DFT results

[DFT (LDA)] manganese aluminum, (100) thin film, film thickness ~8 Å, plane indexed on the ordered lattice, Ga replacing the outermost Al atoms: work function φ = 4.90 eV
[hybrid DFT (HSE06)] AuCu2Zn (space group Pmmm), (110) surface, 13.1 Å slab: calculated VBM–CBM gap = 0.00 eV
[HSE12s] As2Ti6Zn (space group P-62m), (10-10) surface, 17.8 Å slab (remark: doubtful: it includes the strain energy of another functional's geometry): γ_surf = 2.14 J m-2
[SevenNet-0+D3(BJ) (machine-learned potential)] Br2CdFK (space group P21/m): bulk modulus K = 15 GPa
[mBEEF] Pd5SnY (space group P4/mmm), neutral Y-on-Sn antisite defect (YSn), pure-element reservoirs, 28-atom supercell (remark: doubtful: it includes the strain energy of another functional's geometry): E_form = 0.79 eV
[DFT (LDA)] Cd3HgSe8Sn4 (space group R3m) (remark: doubtful: it includes the strain energy of another functional's geometry): mixing enthalpy with respect to R3m SnHgSe2 and R3m SnCdSe2 = -0.502 meV/atom
[PBEsol+DMFT] LaMn2BSi2 (space group P4/mmm): largest screened d-shell local moment in the paramagnetic phase = 0.753 μB, largest unscreened (instantaneous) d-shell local moment = 2.005 μB
[hybrid DFT (HSE06)] Ta2Mo (space group I4/mmm), (110) surface, 6.8 Å film: near-Fermi-level density of states (DOS, window half-width ≈ 0.2 eV) = 0.802 states/eV per atom
[DFT-PBEsol] CaAuGa (space group Imm2): V/N = 20.8 Å³ per atom [observed: CaAuGa (Pnma): volume 21.31 Å³/atom (diffraction)]
[DFT-PBEsol] Se3Ti2 (space group R-3), Sn substituting for Ti (SnTi) (site 3 of 3), x_Sn = 25% (remark: doubtful: the average over energy may be far from the value at the Fermi level itself, and can even change the other way): near-Fermi-level density of states (DOS, window half-width ≈ 0.4 eV) = 0.669 states/eV per atom
[DFT (r2SCAN)] Ba2LaAg6 (space group P6/mmm), (10-10) surface, 21.6 Å film: γ_surf = 0.70 J m-2
[DFT-PBEsol] CuPt4 (space group R-3m), (10-11) surface, 9.4 Å slab: near-Fermi-level density of states (DOS, window half-width ≈ 0.2 eV) = 1.382 states/eV per atom
[DFT-PBEsol] GeO6Pd2, As substituting for O (AsO) (next to 2 Ge and 1 Pd) in a sheet, sublattice concentration 1/30 (remark: doubtful): electron affinity χ = 6.48 eV
[DFT-PBEsol] AgAsS (space group Pnma), neutral As-on-S antisite defect (AsS), pure-element reservoirs, 48-atom supercell: E_form = 1.02 eV
[DFT (r2SCAN)] Al2Ni6Y3 (space group Im-3m), Hf substituting for Y (HfY), sublattice concentration 1/12: substitutional energy = 0.01 eV
[DFT (r2SCAN)] H5MnRb3 (space group I4/mcm), neutral Mn vacancy (VMn), pure-element reservoirs, 36-atom supercell (remark: not the ground state; doubtful: the cell, or its vacuum, may be too small for this result): E_form = 1.29 eV
[TASK] Ir8Nb (space group I4/mmm), (110) surface, 17.4 Å slab: near-Fermi-level density of states (DOS, window half-width ≈ 0.2 eV) = 0.918 states/eV per atom
[DFT (r2SCAN)] B2 cobalt monoaluminide (space group Pm-3m), Hf substituting for Al (HfAl), x_Hf = 3.7%: near-Fermi-level density of states (DOS, window half-width ≈ 0.4 eV) = 0.488 states/eV per atom
[MACE-MPA-0 (machine-learned potential)] Ge8Si5Sn (space group Cm): polycrystalline longitudinal elastic wave velocity vl = 5.294 km/s, transverse acoustic velocity vT in polycrystalline form = 2.936 km/s, Debye characteristic temperature from elastic data = 343.1 K
[r2SCAN+rVV10] C3HfTaV (space group I4mm), (100) surface, 6.3 Å slab: near-Fermi-level density of states (DOS, window half-width ≈ 0.2 eV) = 0.537 states/eV per atom
[DFT-PBEsol] Ni2RuW (space group I4/mmm), (100) surface, 3.6 Å slab: work function φ = 4.80 eV
[hybrid DFT (HSE06)] C3Ge5Si5Sn3 (space group Pm), P substituting for Ge (PGe) (site 1 of 5), sublattice concentration 1/10: near-Fermi-level density of states (DOS, window half-width ≈ 0.4 eV) = 0.111 states/eV per atom
[DFT (r2SCAN)] C2Cr2MoNb (space group P4mm): near-Fermi-level density of states (DOS, window half-width ≈ 0.2 eV) = 0.652 states/eV per atom
[hybrid DFT (HSE06)] BaCaSn (space group Pnma), (001) surface, 19.1 Å slab: average nearest-neighbour interatomic distance = 3.329 Å, slab thickness between the outermost nuclei = 18.12 Å, separation of the closest pair of atoms = 3.165 Å